Calculated properties

Calculations on gallium(III) arsenide (P63/mmc, #194) with GFN1-xTB (tight binding) yield a volume per atom of 20 Å³ per atom. Experiment gives GaAs (F-43m) a volume of 22.59 Å³/atom (diffraction).

With PET-OMat-S (machine-learned potential), we obtain for GaAlNSb (Pmc21, #26) a bulk modulus B of 76 GPa.